Formula  Symmetry  Case  Functional  Remark  Volume [Å^3/atom]  lab value
C12H10Se2  No. 14  -  r²SCAN+D3(BJ)  -  11.6  -
VS  No. 109  -  MACE-MPA-0 (machine-learned potential)  -  13.0  VS (P63/mmc): volume 14.21 Å³/atom (diffraction)
VNi5  No. 65  -  r²SCAN  -  10.7  -
ScNbN2  No. 156  -  PET-OMAD-S (machine-learned potential)  -  10.7  -
Ir3Sn4  No. 12  under uniaxial strain of -3.6% in the [100] direction  PET-OMAD-S (machine-learned potential)  -  19.5  -
SrAg2GeS4  Pmn21  +3% biaxial strain in the (100) plane  r²SCAN  -  24.8  -
EuAgSeF  P4/nmm  -  SevenNet-0 (machine-learned potential)  -  20.2  volume 19.89 Å³/atom (293 K, diffraction)
VNi3Se4  No. 215  -  r²SCAN  -  19.7  -
Cs2KRbTe6  No. 8  -  HSE  -  44.1  -
In3As2Sb  No. 164  under uniaxial strain of +2.4% in the [0001] direction  PET-OMat-S (machine-learned potential)  -  25.6  -
ZrCo2P2  No. 139  -  r²SCAN  -  12.7  -
Cu3Ag3In2  No. 166  (10-10) in-plane biaxial strain of +3%  PET-OMat-S (machine-learned potential)  -  17.2  -
AgZnIn2  R-3m  -2.4% biaxial strain in the (0001) plane  GGA-PBEsol  -  19.4  -
Sc6RuSe2  No. 189  -  r²SCAN  -  20.1  -
FeInO4  No. 14  -  r²SCAN  -  10.8  -
Sr4Ir4Ga2SnGe  No. 107  -  r²SCAN  -  24.1  -
CuGaSi2O6  No. 146  at p = 5 GPa  r²SCAN  -  8.7  -
MgLa2SnO6  R-3  -  MACE-MPA-0 (machine-learned potential)  -  13.1  -
LaTlS2  No. 10  P2/m atomic arrangement with 67% mixed pairs  GGA-PBEsol  -  25.8  -
Ta2Al3  No. 63  at p = 10 GPa  r²SCAN  -  15.3  -
BaNiCl6  R-3m  at 4 GPa  r²SCAN  -  21.9  -
In4PAs3  No. 38  -  PET-OMAD-S (machine-learned potential)  -  27.5  -
LaY2Co4Ga2  No. 12  -  r²SCAN  -  18.7  -
MnNiZn6  I4/mmm  at 3 GPa  PET-OMat-S (machine-learned potential)  doubtful  12.8  -
Fe3Au2  No. 123  -  MACE-MPA-0 (machine-learned potential)  -  14.6  -
Li2CaPH  No. 63  -  SevenNet-0 (machine-learned potential)  -  15.5  -
GaAl4N2As3  No. 119  at p = 3 GPa  HISS  -  16.2  -
C2ZnN2Te2  No. 12  at p = 0.5 GPa  PET-OMAD-S+D3(BJ) (machine-learned potential)  -  20.3  -
NbPt3  P21/m  -  GGA-PBEsol  -  15.4  volume 15.35 Å³/atom (diffraction)
Pb4CdS2Se3  R3m  -  r²SCAN  -  26.9  -
CrNb2AlC3  No. 160  -  PET-OMat-S (machine-learned potential)  -  11.3  -
Ag2ZnSiSTe3  No. 8  -  PET-MAD-S 1.6 (machine-learned potential)  -  27.4  -